| Compound | Symmetry | Case | Theory | Remark | Result | measured |
|---|---|---|---|---|---|---|
| HfCuSn | P63mc | - | r2SCAN meta-GGA | - | length of lattice vector a 4.446 angstrom; c lattice constant 6.431 angstrom | a = 4.437, c = 6.387 Å (polycrystal, powder X-ray diffraction) |
| KCdCl3 | Imma, No. 74 | Zn_Cd, 1 out of 6 | DFT (PBEsol) | - | length of lattice vector a 7.199 angstrom; b 10.09 angstrom; c lattice constant 7.225 angstrom; mean dopant-site bond length (CN = 6) 2.677 angstrom; relative change in mean atomic volume -0.346 % | - |
| NiAl3 | Pmmm, No. 47 | - | r2SCAN meta-GGA | - | length of lattice vector a 2.774 angstrom; b 3.652 angstrom; c lattice constant 5.431 angstrom | - |
| Hf2Zr2N3 | Cm, No. 8 | S_N (site 3 of 6), 1 out of 18 | DFT (PBEsol) | doubtful: the cells may differ in a second way, such as a distortion that only some of them made, so their differences needn't come from the stated change | length of lattice vector a 5.582 angstrom; b 3.196 angstrom; c lattice constant 21.29 angstrom | - |
| CsCu3S2 | P-3m1, No. 164 | - | r2SCAN meta-GGA | - | length of lattice vector a 5.312 angstrom; c lattice constant 6.704 angstrom | - |
| Ce2SeF4 | R-3m | - | DFT (PBEsol) | - | length of lattice vector a 4.092 angstrom; c lattice constant 22.73 angstrom | a = 4.144, c = 23.09 Å (X-ray diffraction) |
| Ni6Cu5Al | Immm, No. 71 | - | DFT (PBEsol) | - | length of lattice vector a 3.576 angstrom; b 6.859 angstrom; c lattice constant 10.69 angstrom; crystallographic density Dx 8.826 g/cm^3; average nearest-neighbour interatomic distance 2.462 angstrom; mean bond length at the Cu site for 12-fold coordination 2.491 angstrom | - |
| Hf2AlN | R-3m, No. 166 | - | r2SCAN meta-GGA | - | length of lattice vector a 3.167 angstrom; c lattice constant 21.55 angstrom; crystallographic density Dx 10.59 g/cm^3; average nearest-neighbour interatomic distance 2.410 angstrom; mean bond length at the Al site for 12-fold coordination 3.059 angstrom | - |
| TaWMo2S8 | Pm, No. 6 | - | r2SCAN+rVV10 | - | length of lattice vector a 5.576 angstrom; b 3.221 angstrom; c lattice constant 12.34 angstrom | - |
| hunchunite (Au2Pb) | - | - | r2SCAN meta-GGA | - | length of lattice vector a 8.045 angstrom | a = 7.93 Å (cF24) |
| Hf2Te3 | P2_1/m, No. 11 | - | r2SCAN meta-GGA | - | length of lattice vector a 7.306 angstrom; b 4.021 angstrom; c lattice constant 10.02 angstrom; crystallographic density Dx 8.630 g/cm^3; average nearest-neighbour interatomic distance 2.868 angstrom; cell angle beta (conventional cell) 104.7 ° | - |
| NdFe2Si2 | I4/mmm | - | DFT (PBEsol) | - | length of lattice vector a 3.961 angstrom; c lattice constant 9.459 angstrom; crystallographic density Dx 6.985 g/cm^3; average nearest-neighbour interatomic distance 2.420 angstrom; minimum interatomic distance 2.255 angstrom | - |
| ScHCl | R-3m, No. 166 | W_Sc, 1 out of 8 | r2SCAN+D3(BJ) | - | length of lattice vector a 3.393 angstrom; c lattice constant 26.67 angstrom; mean dopant-site bond length (CN = 4) 1.919 angstrom; relative change in mean atomic volume -2.955 % | - |
| SrNb5O8 | P4/m | Ta substituting for Nb (4-fold site), 1 in 10 | r2SCAN meta-GGA | - | length of lattice vector a 6.563 angstrom; c lattice constant 4.110 angstrom; mean dopant-site bond length (CN = 4) 2.090 angstrom; relative change in mean atomic volume 0.056 % | - |
| CaIr2Si | I4_1/amd, No. 141 | - | r2SCAN meta-GGA | - | length of lattice vector a 4.147 angstrom; c lattice constant 33.51 angstrom | - |
| W3ReSe8 | Pmm2, No. 25 | Nb_W (site 3 of 3), 1 out of 6 | r2SCAN+D3(BJ) | - | length of lattice vector a 3.343 angstrom; b 12.75 angstrom; c lattice constant 5.740 angstrom; mean dopant-site bond length (CN = 6) 2.565 angstrom; relative change in mean atomic volume -0.466 % | - |
| Co2Hf3Ge4 | C2/m | Si substituting for Ge (3-fold site), 1 in 16 | r2SCAN meta-GGA | doubtful: the cells may be in different spin or electronic states, so their differences needn't come from the stated change | length of lattice vector a 9.929 angstrom; b 4.014 angstrom; c lattice constant 7.624 angstrom; mean dopant-site bond length (CN = 3) 2.259 angstrom; relative change in mean atomic volume 0.029 % | - |
| 2H-CuAlO2 | P6_3/mmc, No. 194 | Rh_Cu, Rh doping level: 25% | r2SCAN meta-GGA | - | length of lattice vector a 2.824 angstrom; c lattice constant 11.49 angstrom; mean dopant-site bond length (CN = 2) 2.039 angstrom; relative change in mean atomic volume 0.249 % | - |
| CrPt2Au | P4/mmm, No. 123 | - | DFT (PBEsol) | - | length of lattice vector a 3.932 angstrom; c lattice constant 3.878 angstrom | - |
| MgCd4Te5 | R3m, No. 160 | - | HSE06 hybrid DFT | - | length of lattice vector a 4.629 angstrom; c lattice constant 56.62 angstrom; crystallographic density Dx 5.272 g/cm^3; average nearest-neighbour interatomic distance 2.828 angstrom; minimum interatomic distance 2.800 angstrom | - |
| hR24-WB3 | - | - | r2SCAN meta-GGA | - | length of lattice vector a 5.197 angstrom; c lattice constant 9.378 angstrom | - |
| Nb3Al2C | P4132 | Ga substituting for Al, 1 in 8 | r2SCAN meta-GGA | - | length of lattice vector a 7.089 angstrom; mean dopant-site bond length (CN = 12) 2.878 angstrom; relative change in mean atomic volume -0.252 % | - |
| Y2CN2O2 | P-3m1, No. 164 | - | HSE06 hybrid DFT | - | length of lattice vector a 3.705 angstrom; c lattice constant 8.155 angstrom; crystallographic density Dx 4.278 g/cm^3; average nearest-neighbour interatomic distance 1.793 angstrom; minimum interatomic distance 1.222 angstrom | - |
| Sr3Ca5 | Cmmm, No. 65 | - | r2SCAN meta-GGA | - | length of lattice vector a 11.54 angstrom; b 11.58 angstrom; c lattice constant 5.731 angstrom | - |